Computed values

LDA run on fcc Au finished: density of states within about 0.2 eV of the Fermi energy = 0.272 states/eV per atom, mean Fermi velocity ⟨vF⟩ = 13.86 10⁵ m/s, Hill shear modulus = 40.01 GPa, aggregate Young's modulus Y (VRH) = 112.8 GPa, C11 = 236.0 GPa, C12 = 196.5 GPa [experiment: shear modulus = 27 GPa, Young's modulus = 74.5 GPa (fcc), C11 = 190 GPa, C12 = 157 GPa (fcc, single crystal, 298 K)]
optB88-vdW run on Ni₃Ru₃ZrSc (P4̄m2), +0.8% axial strain in the [110] direction finished: density of states within about 0.2 eV of the Fermi energy = 0.990 states/eV per atom
r2SCAN+SOC run on PbBe2Ge2 (P4/nmm) (remark: doubtful: the k-mesh, or the interpolation on it, may be too coarse) finished: density of states within about 0.2 eV of the Fermi energy = 0.203 states/eV per atom
PBEsol run on Al₂NiNb (I4/mmm) finished: density of states within about 0.2 eV of the Fermi energy = 0.826 states/eV per atom, mean Fermi velocity ⟨vF⟩ = 2.804 10⁵ m/s
LDA run on TiVGe₂ (Amm2), at the lattice parameters of HfTiGe₂ finished: density of states within about 0.2 eV of the Fermi energy = 0.878 states/eV per atom, mean Fermi velocity ⟨vF⟩ = 2.521 10⁵ m/s
SCAN run on NbVW2 (P2/m), +1.2% uniaxial strain along [010] finished: density of states within about 0.2 eV of the Fermi energy = 0.785 states/eV per atom, mean Fermi velocity ⟨vF⟩ = 4.854 10⁵ m/s
PBE run on Sn₂CuAuNi₄ (R3̄m), under biaxial strain of +1.5% in the (0001) plane finished: density of states within about 0.2 eV of the Fermi energy = 0.590 states/eV per atom, energy relative to the unstrained structure = 5.018 meV per atom, mean in-plane stress σ∥ (positive = tensile) = 3.552 GPa
PBEsol run on AgNiAl2 (R3m) finished: density of states within about 0.2 eV of the Fermi energy = 0.495 states/eV per atom, mean Fermi velocity ⟨vF⟩ = 5.268 10⁵ m/s
rSCAN run on antiperovskite InCo₃N, +2% axial strain in the [111] direction finished: density of states within about 0.2 eV of the Fermi energy = 0.359 states/eV per atom, DOS spin polarization near EF = -48.64 %, highest spin magnetic moment among all atomic sites = 1.127 μB
PW91 run on delafossite CoPdO₂ (remark: doubtful) finished: density of states within about 0.2 eV of the Fermi energy = 0.186 states/eV per atom
PBE run on Ag3CuNi2Sn2 (Pm) finished: density of states within about 0.2 eV of the Fermi energy = 0.440 states/eV per atom
rev-vdW-DF2 run on Ru₆MoNb (P4/mmm) finished: density of states within about 0.2 eV of the Fermi energy = 1.047 states/eV per atom
LDA run on WHf₄Si₅ (R3̄m), at 9 GPa finished: density of states within about 0.2 eV of the Fermi energy = 0.321 states/eV per atom
TPSS run on NaCl-type ErP (remark: not the ground state) finished: density of states within about 0.2 eV of the Fermi energy = 3.526 states/eV per atom, mean Fermi velocity ⟨vF⟩ = 0.588 10⁵ m/s, DOS spin polarization near EF = -95.10 %, highest spin magnetic moment among all atomic sites = 2.666 μB [experiment: ordered moment = 5.7 μB (for Er)]
PBE run on PtAg (Pm) finished: density of states within about 0.2 eV of the Fermi energy = 0.582 states/eV per atom
PBE+D3(BJ) run on HfMoSe4 (P2/m) finished: density of states within about 0.2 eV of the Fermi energy = 0.591 states/eV per atom
PBE run on Zn₄PbSe₅ (I4/mmm) (remark: doubtful) finished: density of states within about 0.2 eV of the Fermi energy = 0.172 states/eV per atom
PBE run on TiNbVN3 (P3m1), -1.6% biaxial strain in the (11-20) plane finished: density of states within about 0.2 eV of the Fermi energy = 0.429 states/eV per atom, energy relative to the unstrained structure = 11.18 meV per atom, mean in-plane stress σ∥ (positive = tensile) = -11.53 GPa
PBEsol run on PtSbTe3 (R-3m) finished: density of states within about 0.2 eV of the Fermi energy = 0.499 states/eV per atom
LDA run on AgSi3 (P63/mmc) (remark: doubtful) finished: density of states within about 0.2 eV of the Fermi energy = 0.367 states/eV per atom
PBE+D3(BJ) run on Ti₃LiS₆ (P3̄m1), under biaxial strain of +1% in the (0001) plane finished: density of states within about 0.2 eV of the Fermi energy = 0.384 states/eV per atom, energy relative to the unstrained structure = 1.875 meV per atom, mean in-plane stress σ∥ (positive = tensile) = 1.755 GPa
PBEsol run on Sn₄Ni₃Pd (Pm), under biaxial strain of +3% in the (100) plane finished: density of states within about 0.2 eV of the Fermi energy = 0.366 states/eV per atom, mean in-plane stress σ∥ (positive = tensile) = 0.551 GPa
TPSS run on Li₈S (Immm), at the lattice parameters of Ag₈S finished: density of states within about 0.2 eV of the Fermi energy = 0.239 states/eV per atom
r2SCAN run on Co2NiSi6 (P-3m1), -3.6% biaxial strain in the (0001) plane finished: density of states within about 0.2 eV of the Fermi energy = 0.226 states/eV per atom, energy relative to the unstrained structure = 37.94 meV per atom, mean in-plane stress σ∥ (positive = tensile) = -12.31 GPa
rev-vdW-DF2 run on WVS4 (P-6m2), on the lattice of WMoS4 finished: density of states within about 0.2 eV of the Fermi energy = 0.322 states/eV per atom, DOS spin polarization near EF = -37.12 %, highest spin magnetic moment among all atomic sites = 0.702 μB
AM05 run on cubic perovskite NbBaO₃ (Pm3̄m), (001) plane strained biaxially by -3%, remaining dimensions unchanged finished: density of states within about 0.2 eV of the Fermi energy = 0.222 states/eV per atom
WC run on delta-WN (P-6m2), +2% biaxial strain in the (0001) plane finished: density of states within about 0.2 eV of the Fermi energy = 0.508 states/eV per atom, mean Fermi velocity ⟨vF⟩ = 6.989 10⁵ m/s, mean in-plane stress σ∥ (positive = tensile) = 12.02 GPa
LDA run on Ag₃Pd₂ (P4/mmm) finished: density of states within about 0.2 eV of the Fermi energy = 0.311 states/eV per atom
GFN1-xTB (tight binding) run on NbMoSe₄ (P6̄m2), at 6 GPa finished: density of states within about 0.2 eV of the Fermi energy = 0.772 states/eV per atom
PBE run on NiLiOS (R3m), at 8 GPa finished: density of states within about 0.2 eV of the Fermi energy = 0.561 states/eV per atom, mean Fermi velocity ⟨vF⟩ = 2.807 10⁵ m/s
PBE run on VNaS₂ (P3̄m1) finished: density of states within about 0.2 eV of the Fermi energy = 1.077 states/eV per atom, mean Fermi velocity ⟨vF⟩ = 0.782 10⁵ m/s, DOS spin polarization near EF = 100 %, highest spin magnetic moment among all atomic sites = 1.786 μB
PBE run on antiperovskite AlLa₃C, under biaxial strain of +3% in the (001) plane finished: density of states within about 0.2 eV of the Fermi energy = 0.763 states/eV per atom, energy relative to the unstrained structure = 17.46 meV per atom, mean in-plane stress σ∥ (positive = tensile) = 3.224 GPa